{"formula": "HgSTe4", "sg": "Pmmn", "xc": "DFT-PBE", "average volume per atom [Å^3/atom]": 33}
{"formula": "Ti₄C₃", "sg": "R3̄m", "case": "under biaxial strain of -3% in the (101̄0) plane", "xc": "DFT-PBEsol", "average volume per atom [Å^3/atom]": 12}
{"formula": "fcc Pd", "xc": "DFT-r2SCAN", "average volume per atom [Å^3/atom]": 15, "experiment": "volume = 14.71 Å³/atom (diffraction)"}
{"formula": "NaMgAs", "sg": "P4/nmm", "case": "+1.2% biaxial strain in the (001) plane", "xc": "DFT-PBE", "average volume per atom [Å^3/atom]": 24, "experiment": "unstrained NaMgAs (P4/nmm): volume = 23.26 Å³/atom (diffraction)"}
{"formula": "IrPdSi2", "sg": "Pmm2", "xc": "PET-OMat-S (machine-learned potential)", "remark": "doubtful: it relaxed to a cell whose proportions differ from the given one's by over 8%", "average volume per atom [Å^3/atom]": 14}
{"formula": "NbTaAl6", "sg": "C2/m", "case": "-1% biaxial strain in the (001) plane", "xc": "DFT-PBE", "average volume per atom [Å^3/atom]": 16}
{"formula": "ordered Mg₀.₅Zn₀.₅O", "sg": "P3m1", "case": "P3m1 chemical order, 17% hetero-pairs", "xc": "DFT-PBEsol", "average volume per atom [Å^3/atom]": 12}
{"formula": "Hg2AsBr", "sg": "R3m", "xc": "DFT-PBE", "average volume per atom [Å^3/atom]": 34}
{"formula": "CoCu₃AgCd₃", "sg": "P4mm", "xc": "PET-OMat-S (machine-learned potential)", "remark": "not the ground state", "average volume per atom [Å^3/atom]": 16}
{"formula": "LaYAl₂O₆", "sg": "R32", "case": "under biaxial strain of -2.4% in the (0001) plane", "xc": "DFT-PBEsol", "average volume per atom [Å^3/atom]": 10}
{"formula": "ordered Si₁.₅Ge₀.₅C", "sg": "P3m1", "case": "at 6 GPa", "xc": "DFT-r2SCAN", "average volume per atom [Å^3/atom]": 13}
{"formula": "Ba₃HfZrO₇", "sg": "I4mm", "xc": "MACE-MPA-0 (machine-learned potential)", "average volume per atom [Å^3/atom]": 16}
{"formula": "CdF₂", "sg": "P4₂/mnm", "xc": "PBE+D4", "average volume per atom [Å^3/atom]": 16, "experiment": "CdF2 (Fm-3m): volume = 13.03 Å³/atom (diffraction)"}
{"formula": "BaSrTi₂O₆", "sg": "Imm2", "xc": "DFT-PBE", "average volume per atom [Å^3/atom]": 13}
{"formula": "TaWMoP₃", "sg": "Cm", "case": "under biaxial strain of -1% in the (100) plane", "xc": "PET-MAD-S 1.6 (machine-learned potential)", "average volume per atom [Å^3/atom]": 15}
{"formula": "K2NaGaP2", "sg": "Ibam", "case": "-1.5% uniaxial strain along [010]", "xc": "PBE+D4", "average volume per atom [Å^3/atom]": 25, "experiment": "unstrained K2NaGaP2 (Ibam): volume = 25.56 Å³/atom (diffraction)"}